{"formula": "CsErO2", "sg": "R-3m", "xc": "MACE-MPA-0 (machine-learned potential)", "incompressibility [GPa]": 80}
{"formula": "tetragonal Zr8Mo", "sg": "I4/mmm, tetragonal", "xc": "DFT (PBEsol)", "average volume per atom [Å³ per atom]": 21.1}
{"formula": "CeAu2Sn2", "sg": "I4/mmm", "xc": "DFT (PBEsol)", "reflectivity at 589 nm [%]": 55.27, "real part of the complex refractive index at 589 nm": 3.104, "589 nm extinction coefficient": 3.304, "193 nm extinction coefficient": 1.878}
{"formula": "SnBr2", "sg": "Pnma", "case": "-3% uniaxial strain along [001]", "xc": "r2SCAN+rVV10", "CBM effective mass [mₑ]": 0.54}
{"formula": "tetragonal wolfram", "sg": "I4/mmm, tetragonal", "xc": "DFT (PBEsol)", "mass per unit volume [g/cc]": 19.05, "avg. NN distance rNN [Å]": 2.664, "length of lattice vector a [Å]": 2.664, "cell length c [Å]": 4.516, "⟨d⟩ from the W site to its 12 NNs [Å]": 2.848, "observed": "W (bcc, Im-3m): density = 19.25 g/cm³ (293 K, X-ray diffraction)"}
{"formula": "orthorhombic Nb2MoO8", "sg": "Cmm2, orthorhombic", "xc": "hybrid DFT (HSE06)", "average volume per atom [Å³ per atom]": 13.8}
{"formula": "Nb2Mn3Al", "sg": "P4/mmm", "xc": "DFT (PBEsol)", "electronic DOS in a window of about ±0.2 eV centered on the Fermi energy [states/eV per atom]": 1.012, "spin polarization P close to the Fermi level [%]": -74.68, "maximum site-projected spin moment [μ_B]": 0.797}
{"formula": "tetragonal SrPtPb6", "sg": "P4/mmm, tetragonal", "xc": "DFT (r2SCAN)", "mass per unit volume [g/cc]": 9.951, "avg. NN distance rNN [Å]": 3.111, "length of lattice vector a [Å]": 4.858, "cell length c [Å]": 10.79, "mean first-shell distance at the Pb site [Å]": 3.262}
{"formula": "MgTiO3", "sg": "P4mm", "xc": "DFT (r2SCAN)", "average volume per atom [Å³ per atom]": 12.4, "observed": "MgTiO3 (R-3): volume = 10.25 Å³/atom (diffraction)"}
{"formula": "Sb2B3N3P2", "sg": "R3m", "xc": "r2SCAN+rVV10", "E_form [eV/atom]": 0.15}
{"formula": "orthorhombic Y2Ir2Co", "sg": "Immm, orthorhombic", "case": "P = 5 GPa", "xc": "N12", "electronic DOS in a window of about ±0.2 eV centered on the Fermi energy [states/eV per atom]": 1.027, "spin polarization P close to the Fermi level [%]": -42.98, "maximum site-projected spin moment [μ_B]": 0.878}
{"formula": "orthorhombic PbMgSn2S4", "sg": "Cmmm, orthorhombic", "xc": "DFT (LDA)", "E_form [eV/atom]": -0.86}
{"formula": "orthorhombic Ta3W2Mo3", "sg": "Imm2, orthorhombic", "xc": "DFT (PBEsol)", "electronic DOS in a window of about ±0.2 eV centered on the Fermi energy [states/eV per atom]": 0.514}
{"formula": "BaZrTi2O7", "sg": "C2", "xc": "B1WC", "calculated direct gap Eg,dir [eV]": 5.368}
{"formula": "ZnTa2O6", "sg": "C2", "case": "-2.4% biaxial strain in the (001) plane", "xc": "DFT (r2SCAN)", "CBM effective mass [mₑ]": 1.00}
{"formula": "Hf5C4N", "sg": "R-3m", "xc": "PET-OMat-S (machine-learned potential)", "E_form [eV/atom]": -1.21}
{"formula": "tetragonal Cd5S4Te", "sg": "I-4, tetragonal", "xc": "Stillinger-Weber (force field)", "remark": "without LO-TO splitting", "highest optical phonon frequency at Γ [cm^-1]": 372}
{"formula": "W3Pd2", "sg": "I4/mmm", "xc": "DFT (LDA)", "electronic DOS in a window of about ±0.2 eV centered on the Fermi energy [states/eV per atom]": 0.750}
{"formula": "tetragonal KRuF2Cl2", "sg": "P4/mmm, tetragonal", "xc": "mBEEF", "remark": "doubtful: it includes the strain energy of another functional's geometry", "E_form [eV/atom]": -1.69}
{"formula": "orthorhombic MgZn3STe3", "sg": "Amm2, orthorhombic", "case": "-1% uniaxial strain parallel to [100]", "xc": "hybrid DFT (HSE06)", "calculated Eg [eV]": 1.36}
{"formula": "Y4CdAuZn2", "sg": "Pmm2", "case": "+1.5% biaxial strain in the (100) plane", "xc": "DFT (r2SCAN)", "length of lattice vector a [Å]": 3.569, "cell parameter along the b axis [Å]": 5.180, "cell length c [Å]": 10.33, "mass per unit volume [g/cc]": 6.918, "avg. NN distance rNN [Å]": 3.096, "min. Au–1NN distance [Å]": 3.107}
{"formula": "monoclinic In6Al3GaP10", "sg": "Pm, monoclinic", "case": "biaxially strained by -1.5% in the (100) plane", "xc": "DFT (r2SCAN)", "hole effective mass (harmonic mean over directions) [mₑ]": 0.268, "elastic strain energy [meV per atom]": 5.479, "average in-plane normal stress (+ tensile, − compressive) [GPa]": -2.498}
{"formula": "KNaPH", "sg": "P3m1", "case": "-1.5% uniaxial strain along [11-20]", "xc": "DFT (r2SCAN)", "CBM effective mass [mₑ]": 0.32}
{"formula": "monoclinic B2S2O9", "sg": "C2, monoclinic", "case": "P = 1.5 GPa", "xc": "rev-vdW-DF2", "CBM effective mass [mₑ]": 0.68}